ordered Na₀.₅Li₀.₅Mn₂S₄ [F-43m]; r²SCAN (remark: doubtful); DOS near EF (about ±0.4 eV) 0.436 states/eV per atom; DOS spin polarization near EF 57.65 %
ZrSi₂O₆ [C222]; LDA; formation energy per atom -3.23 eV/atom
ordered ZrW₀.₅Mo₁.₅N₃ [P3m1], (11-20)-plane biaxial strain: -1%; r²SCAN; a 2.903 Å; length of lattice vector c 17.25 Å; density 9.648 g/cm^3; avg. NN distance rNN 2.185 Å; shortest N–X distance (X in the first shell) 2.157 Å; largest N–ligand distance in the first coordination shell 2.312 Å
Ga2PAs [P3m1], on the lattice of In2PAs; B3PW91; computed energy band gap 0.00 eV [experimental value: unstrained Ga2PAs (alloy, F-43m): band gap 2.0 eV (300 K)]